{"compound": "GaAlP2", "space_group": "P-4m2", "method": "GFN1-xTB (tight binding)", "volume [Å³/atom]": 21.9}
{"compound": "Ta2O5", "space_group": "Cmmm", "method": "rev-vdW-DF2", "volume [Å³/atom]": 13.7, "experiment": "Ta2O5 (Pmmm): volume 12.73 Å³/atom (diffraction)"}
{"compound": "MgZnO2", "space_group": "R3m", "system": "+2% biaxial strain in the (0001) plane", "method": "PET-MAD-S 1.6 (machine-learned potential)", "volume [Å³/atom]": 12.1}
{"compound": "Ba2HfO4", "space_group": "I4/mmm", "method": "DFT-PBEsol", "mean lattice thermal conductivity at 300 K [W/(m K)]": 3.488, "lattice thermal conductivity across the c axis at 300 K [W/(m K)]": 3.831, "lattice thermal conductivity along the c axis at 300 K [W/(m K)]": 2.801, "mean lattice thermal conductivity at 300 K with a single isotope of each element [W/(m K)]": 3.494}
{"compound": "Pt5Au", "space_group": "P-62m", "method": "DFT-PBEsol", "remark": "doubtful", "Drude plasma energy (in the basal plane) [eV]": 5.931}
{"compound": "CdHg3ZnTe5", "space_group": "R3m", "method": "DFT (LDA)", "energy of formation [eV/atom]": -0.23}
{"compound": "Ge3S5Te", "space_group": "P31m", "method": "rVV10", "remark": "doubtful: the gap is so narrow that the bands may be crossed or inverted", "calculated band gap [eV]": 0.04}
{"compound": "In2Ga2Se3Te", "space_group": "Cm", "system": "+1% biaxial strain in the (100) plane", "method": "rVV10", "lowest optical phonon at the zone centre (negative if imaginary) [cm⁻¹]": 40.61}
{"compound": "RbKTe", "space_group": "P4/nmm", "method": "DFT-PBEsol", "remark": "doubtful: two programs disagree under PBEsol; without LO-TO splitting", "top optical phonon [cm-1]": 139}
{"compound": "CaAuAg3", "space_group": "I4mm", "method": "r²SCAN+D3(BJ)-ATM", "volume [Å³/atom]": 21.1}
{"compound": "MgYCu2", "space_group": "Fm-3m", "method": "PET-OMAD-S (machine-learned potential)", "energy of formation [eV/atom]": -0.19}
{"compound": "RuPt", "space_group": "P-6m2", "method": "PBEsol+DMFT", "largest lasting moment of a d shell in the paramagnet [μB]": 0.243, "largest instantaneous moment of a d shell [μB]": 1.626, "mass enhancement of the quasiparticles": 1.180}
{"compound": "Hg2Zn2STe3", "space_group": "Pm", "method": "PBEsol+D3", "calculated band gap [eV]": 0.00}
{"compound": "LaGa6Al", "space_group": "P4/mmm", "method": "PET-MAD-S 1.6 (machine-learned potential)", "shear modulus (Hill average) [GPa]": 24.91, "Young's modulus (Hill average) [GPa]": 67.06, "elastic constant C11 [GPa]": 95.80, "elastic constant C12 [GPa]": 67.59, "elastic constant C13 [GPa]": 50.61, "elastic constant C33 [GPa]": 125.5}
{"compound": "W3MoS4O4", "space_group": "Pm", "method": "rVV10", "energy of formation [eV/atom]": -1.43}
{"compound": "WAl2Cu", "space_group": "P4/mmm", "method": "DFT-r2SCAN", "volume [Å³/atom]": 14.1}
{"compound": "Mo3Ru5", "space_group": "P-6m2", "method": "DFT-PBEsol", "volume [Å³/atom]": 14.1}
{"compound": "Sr2Al3Sn", "space_group": "R-3m", "method": "MACE-MPA-0 (machine-learned potential)", "volume [Å³/atom]": 25.0}
{"compound": "In2PtAg", "space_group": "P4/mmm", "method": "DFT-r2SCAN", "energy of formation [eV/atom]": -0.22}
{"compound": "Sc3HfTa2P6", "space_group": "C2/m", "method": "N12", "volume [Å³/atom]": 16.3}
{"compound": "La2AgZn3", "space_group": "Cm", "method": "DFT-PBEsol", "bulk modulus [GPa]": 63}
{"compound": "Au2In3Ag", "space_group": "P-4m2", "method": "DFT-HSE06", "remark": "without LO-TO splitting", "top optical phonon [cm-1]": 152}
{"compound": "cotunnite HfO2", "space_group": "Pnma", "method": "optB88-vdW", "calculated smallest direct gap [eV]": 3.505, "experiment": "HfO2 (phase not stated): smallest direct gap 5.9 eV"}
{"compound": "Cd4HgSe5", "space_group": "R3m", "method": "DFT-r2SCAN", "remark": "without LO-TO splitting", "top optical phonon [cm-1]": 196}